optB86b-vdW predicts that intermetallic Mg₄LaGa₃ (P4/mmm) has a volume of 22 Å3/atom. MACE-MPA-0 (machine-learned potential) predicts that the copper mercury tin selenide Cu₂HgSnSe₄ (Amm2) has a volume of 26 Å3/atom. In experiments on Cu2HgSnSe4 (I-42m), the volume is 24.25 Å³/atom (diffraction). MACE-MPA-0 (machine-learned potential) gives intermetallic Ta₈Cr (I4/mmm) a volume of 17 Å3/atom. rev-vdW-DF2 predicts that intermetallic PtAlIn (P4/nmm) (+1.5% [100] uniaxial strain) has a volume of 20 Å3/atom. mBEEF gives intermetallic LiZrCu₄ (F4̄3m) a volume of 14 Å3/atom. WC predicts that rosiaite-type lead metaantimonate (pressure: 5 GPa) has a volume of 14 Å3/atom. Measurements on PbSb2O6 (P-31m) at ambient pressure find a volume of 14.54 Å³/atom (diffraction). r²SCAN+D3(BJ) predicts that the hafnium tin sulfide HfSn₃S₈ (P3m1) has a volume of 23 Å3/atom. PBEsol gives intermetallic RbBaHgBi (F4̄3m) a volume of 37 Å3/atom. GAM predicts that AuGaGeSe4 (I-4) has a volume of 28 Å3/atom. r2SCAN gives Ni₈As₂P (C2/m) (ε_biax = +0.8% in the (001) plane) a volume of 11 Å3/atom. PET-OMat-S+D3(BJ) (machine-learned potential) gives cyclohexaselenium (selenium) (pressure: 3 GPa) a volume of 23 Å3/atom. When Se (R-3) at ambient pressure is measured, the volume is 27.51 Å³/atom (diffraction). SCAN+rVV10 gives the cesium sodium vanadium oxide CsNa₂VO₄ (I4̄2m) a volume of 16 Å3/atom. LDA+U predicts that Sr₂FeWO₆ (strontium iron tungstate) (Fm3̄m) (FM spin arrangement) (remark: doubtful) has a volume of 12 Å3/atom. As measured, Sr2FeWO6 (P21/c) has a volume of 12.57 Å³/atom (diffraction). LDA predicts that stillwellite-type SrBPO5 (P3221) has a volume of 11 Å3/atom. When it is measured, the volume is 11.75 Å³/atom (diffraction). SevenNet-l3i5+D3(BJ) (machine-learned potential) gives Li₂ZnGeS₄ (Aem2) a volume of 19 Å3/atom. In the lab, Li2ZnGeS4 (Pc) shows a volume of 19.84 Å³/atom (296 K, diffraction). rVV10 gives TiSn3SSe7 (P3m1) (at 3 GPa) a volume of 24 Å3/atom. HSE06 predicts that CsNa₂PO₄ (I4̄2m) has a volume of 16 Å3/atom. r2SCAN predicts that C₃H₉Br₂IS (C2/c) (pressure: 2 GPa) has a volume of 13 Å3/atom. In the lab, C3H9Br2IS (C2/c) at ambient pressure shows a volume of 15.46 Å³/atom (293 K, diffraction). r2SCAN predicts that SnGe₅Si₂ (Pmm2) has a volume of 23 Å3/atom. r2SCAN gives intermetallic Co₂In₃ (P3̄m1) (remark: doubtful) a volume of 18 Å3/atom. r2SCAN predicts that Heusler TiCo2Al (Fm-3m) (+3% uniaxial strain along [001]) has a volume of 12 Å3/atom. r2SCAN predicts that the tin mercury sulfide SnHg₄S₅ (P3m1) has a volume of 27 Å3/atom. HSE06 predicts that NaAlSe2 (I-42d) has a volume of 26 Å3/atom. In experiments on NaAlSe2 (C2/c), the volume is 24.88 Å³/atom (diffraction). TPSS predicts that Ir2PtAl3 (P4/mmm) has a volume of 14 Å3/atom.